DFT results

rhombohedral ordered CdS₀.₈Se₀.₂ (No. 160); PET-MAD-S 1.6 (machine-learned potential); average volume per atom: 26 Å3/atom
Na2Sn2O3 (R-3m); DFT-PBE; average volume per atom: 19 Å3/atom
orthorhombic AlGaInAs₃ (No. 44); DFT-PBEsol; average volume per atom: 25 Å3/atom
orthorhombic ordered GaTe₀.₂₅Se₀.₂₅S₀.₅ (No. 42), -1% uniaxial strain parallel to [001]; DFT-PBEsol; average volume per atom: 22 Å3/atom
cubic Al₃YN₄ (No. 215); SevenNet-l3i5 (machine-learned potential); average volume per atom: 13 Å3/atom
3C-GeC; DFT (LDA); average volume per atom: 11 Å3/atom
triclinic Zn₃NiRb₂F₁₀ (No. 2); PBE+U; average volume per atom: 16 Å3/atom
RbGeI3 (P21/m); DFT-PBE; average volume per atom: 46 Å3/atom; vs observed: RbGeI3 (Pm-3m): volume 43.07 Å³/atom (diffraction)
β-Ga₂O₃ (No. 12); SevenNet-l3i5 (machine-learned potential); average volume per atom: 11 Å3/atom; vs observed: volume 10.44 Å³/atom (273 K, diffraction)
luzonite-type In₀.₂₅Ga₀.₇₅As; PET-OMAD-S (machine-learned potential); average volume per atom: 24 Å3/atom
trigonal ordered Hg₀.₅Cd₀.₅S₀.₇₅Se₀.₂₅ (No. 156); DFT (LDA); average volume per atom: 25 Å3/atom
orthorhombic ordered Sn₀.₅Ge₀.₅O₂ (No. 65), -1% biaxial strain parallel to (001); rigid-ion Morse (force field); average volume per atom: 10 Å3/atom